We ran r2SCAN meta-GGA on orthorhombic BiFe$_2$GdO$_6$ (Pmc2$_1$) and found that its E$_{form}$ is -2.1 eV/atom. We ran r2SCAN meta-GGA on tetragonal Ag$_2$GeMgS$_4$ (I$\bar{4}$) and found that its E$_{form}$ is -0.7 eV/atom. We ran HSE06 hybrid DFT on orthorhombic Al$_2$LiN$_4$P (Pmn2$_1$) and found that its E$_{form}$ is -1.2 eV/atom. When RhIr3O8 (Cmmm) is calculated with r2SCAN meta-GGA, the E$_{form}$ is -1.0 eV/atom. When Fe3Cu (Fm-3m) is calculated with revTPSS, the E$_{form}$ is 0.2 eV/atom. When cubic Ba$_6$O$_8$Pb (Fm$\bar{3}$m) is calculated with r2SCAN meta-GGA, the E$_{form}$ is -2.5 eV/atom. We ran rev-vdW-DF2 on monoclinic MoO$_3$ (C2) and found that its E$_{form}$ is -2.0 eV/atom. In the lab, MoO3 (orthorhombic MoO3 type, Pnma) shows a formation enthalpy of -1.955 eV/atom (298 K). We ran r2SCAN+D4 on trigonal Ga$_2$Ge$_2$SSe (P3m1) and found that its E$_{form}$ is -0.5 eV/atom. When LiBiS2 (I41/amd) is calculated with r2SCAN meta-GGA, the E$_{form}$ is -0.8 eV/atom. When trigonal C$_3$Cl$_2$Ta$_2$Ti$_2$ (P$\bar{3}$m1) is calculated with DFT-LDA, the E$_{form}$ is -1.2 eV/atom. We ran r2SCAN meta-GGA on LaRu2RhB2 (Cmmm) and found that its E$_{form}$ is -0.6 eV/atom. We ran r2SCAN+rVV10 on tetragonal AlInP$_2$ (P$\bar{4}$2c) and found that its E$_{form}$ is -0.5 eV/atom. We ran r2SCAN meta-GGA on trigonal C$_6$Ca$_2$NaS$_2$ (P3m1) and found that its E$_{form}$ is -0.9 eV/atom. When cubic AlLa$_3$O (Pm$\bar{3}$m) is calculated with r2SCAN meta-GGA, the E$_{form}$ is -1.5 eV/atom. We ran r2SCAN meta-GGA on tetragonal C$_2$TaZr (P4/nmm) and found that its E$_{form}$ is -0.8 eV/atom. When NaPb2LaSnSe5 (R3m) is calculated with r2SCAN meta-GGA, the E$_{form}$ is -1.1 eV/atom. When orthorhombic As$_2$MgSe$_2$Te$_2$ (Pnma) is calculated with vdW-DF-cx, the E$_{form}$ is -0.3 eV/atom. We ran r2SCAN meta-GGA on orthorhombic BeHg$_2$Te$_3$ (Imm2) and found that its E$_{form}$ is -0.3 eV/atom. When cubic Ca$_2$PPd$_6$ (Fm$\bar{3}$m) is calculated with DFT (PBEsol), the E$_{form}$ is -0.8 eV/atom. We ran r2SCANh on Cs2HfGe3O9 (P212121) and found that its E$_{form}$ is -2.3 eV/atom. When rhombohedral Ge$_2$MgMnO$_6$ (R3) is calculated with r2SCAN+U, the E$_{form}$ is -2.2 eV/atom. When W5Pd4Se (P4/mmm) is calculated with r2SCAN meta-GGA, the E$_{form}$ is 0.0 eV/atom. We ran r2SCAN meta-GGA on BaCuOSe (Cmme) and found that its E$_{form}$ is -1.4 eV/atom. We ran HSE06 hybrid DFT on cubic ErIrRuZr (F$\bar{4}$3m) and found that its E$_{form}$ is -0.9 eV/atom. We ran r2SCAN meta-GGA on tetragonal Ba$_3$O$_7$PdSc$_2$ (P4/mmm) and found that its E$_{form}$ is -2.9 eV/atom. We ran r2SCAN+rVV10 on orthorhombic CsGeHgK (Pbcm) and found that its E$_{form}$ is -0.3 eV/atom. We ran r2SCAN meta-GGA on orthorhombic CrS$_3$Y (Pnma) and found that its E$_{form}$ is -1.7 eV/atom. When PbSn2GeTe4 (R3m) is calculated with r2SCAN+rVV10, the E$_{form}$ is -0.3 eV/atom. We ran r2SCAN meta-GGA on trigonal BaBiHg (P3m1) and found that its E$_{form}$ is -0.7 eV/atom. We ran r2SCAN meta-GGA on Th2SnGeTe2 (P4/nmm) and found that its E$_{form}$ is -1.1 eV/atom. When orthorhombic Al$_2$O$_3$ (Cmcm) is calculated with r2SCAN meta-GGA, the E$_{form}$ is -3.2 eV/atom. Experiment gives Al2O3 (R-3c) a formation enthalpy of -1675 kJ/mol (298.15 K). When orthorhombic CuNaO$_6$Pt$_2$ (Cmmm) is calculated with r2SCAN+U, the E$_{form}$ is -0.9 eV/atom.